Computed values

ordered Mg0.25Cd0.25Zn0.5S (#160), -0.75% biaxial strain in the (0001) plane; DFT-r2SCAN; directional harmonic mean hole mass ⟨1/m_h*⟩⁻¹ 0.590 m_e; total energy per atom referenced to zero strain 1.035 meV/atom; average in-plane stress (tensile positive) -0.909 GPa
ordered In0.25Al0.75As0.75P0.25 (#38); B3LYP; calculated minimum direct band gap 2.494 eV
CaCdMo2O8 (#82), on the lattice of SrCaMo2O8; vdW-DF-C09; average electron effective mass 0.99 m_e
ZrGeSi4N8 (I-4); DFT-HSE06; mean atomic volume 10.7 Å3/atom
AsGaIn2P2 (#71), at 5 GPa; MS2; mean density of states in a window of roughly ±0.2 eV centred on E_F 0.476 states/eV per atom
BaRh2Sn (#59); MACE-MPA-0 (machine-learned potential); mean atomic volume 25.6 Å3/atom
Al2B2NiV2 (#65), -2% biaxial strain in the (001) plane; DFT-r2SCAN; lattice parameter a 2.899 Å; cell length b 16.32 Å; c lattice constant 3.061 Å; mass density 5.414 g/cm^3; avg. NN distance r_NN 2.133 Å; minimum first-shell distance around V 2.214 Å
CMgZn (#216); mBJ; strong optical absorption onset E_onset at 10 μm⁻¹ 2.814 eV; reflectance R at λ = 589 nm 26.68 %; refractive index at 589 nm 3.117; extinction coefficient k at 589 nm 0.232; refractive index at 193 nm 2.358; extinction coefficient k at 193 nm 2.275
Co3W (#223); TPSS (remark: doubtful: it includes the strain energy of another functional's geometry); E_form 0.09 eV/atom
beta-oxygen; rev-vdW-DF2; mean atomic volume 17.9 Å3/atom
AlBN2 (#156); DFT-HSE06; calculated energy gap 5.50 eV
Au2PSe (#166); HISS; calculated energy gap 0.00 eV
ordered CdSe0.5Te0.5 (#156); MACE-MPA-0 (machine-learned potential); mean atomic volume 33.5 Å3/atom
PbCO3 (Pmmn), at 2 GPa; revTPSS; average electron effective mass 1.31 m_e
α-trizinc diphosphide (#137), -3% biaxial strain in the (001) plane; DFT-r2SCAN; mean atomic volume 17.7 Å3/atom [experiment: unstrained Zn3P2 (P42/nmc): volume 18.59 Å³/atom (diffraction)]
STiZr3 (#221); DFT-HSE06; mean density of states in a window of roughly ±0.2 eV centred on E_F 0.473 states/eV per atom